First-principles data

DFT (r2SCAN) run on half-Heusler TiCoSb (space group F-43m) finished: calculated band gap = 1.20 eV
r²SCAN+U run on CuCoMnF6 (space group P42nm) finished: formation energy = -2.37 eV per atom
hybrid DFT (HSE06) run on α-LiPrW2O8 (remark: 4f levels left out) finished: calculated least direct gap = 5.24 eV
DFT (r2SCAN) run on K2AgBi (space group Cmcm) finished: volume = 35.8 Å³ per atom [lab value: K2AgBi (C2221): volume = 35.01 Å³/atom (diffraction)]
DFT (r2SCAN) run on NaLaGe (space group Pnma) finished: formation energy = -0.58 eV per atom
DFT (r2SCAN) run on Chevrel-phase SmMo6Se8 finished: volume = 20.8 Å³ per atom
DFT (r2SCAN) run on TaRe2B6 (space group R-3m), ISPIN = 1 finished: shear modulus = 265 GPa, Young's modulus = 627 GPa
DFT (r2SCAN) run on SrIr2Ge (space group R-3m) finished: formation energy = -0.50 eV per atom
r²SCAN+rVV10 run on CsNb2Cl7 (space group P2/c) finished: volume = 25.8 Å³ per atom
r²SCAN linear response run on PdTiF6 (space group R-3), transition: Néel finished: Curie-Weiss temperature by linear response = -38 K, magnon bandwidth by linear response = 9 meV, magnon speed by linear response = 5.9 km/s
DFT (r2SCAN) run on K5Ag3F12 (space group R-3) finished: density = 3.74 g/cm³, energy above competing phases = 18 meV/atom, cohesive energy = 3.34 eV/atom
DFT (r2SCAN) run on orthorhombic BeSiN2 (space group Pna21) finished: formation energy = -1.40 eV per atom
r²SCAN+U run on ZnNi3Mn5F18 (space group P321) finished: density = 4.38 g/cm³, energy above competing phases = 25 meV/atom
DFT (r2SCAN) run on ordered Sn0.5Ge0.5Se (space group Pmc21) finished: electronic permittivity by r2SCAN = 14.24
DFT (PBE) run on PrCr2B6 (space group Immm) finished: volume = 9.5 Å³ per atom
DFT (r2SCAN) run on LiSr2ScSi2 (space group Pmc21) finished: density = 3.05 g/cm³, energy above competing phases = 32 meV/atom, cohesive energy = 3.62 eV/atom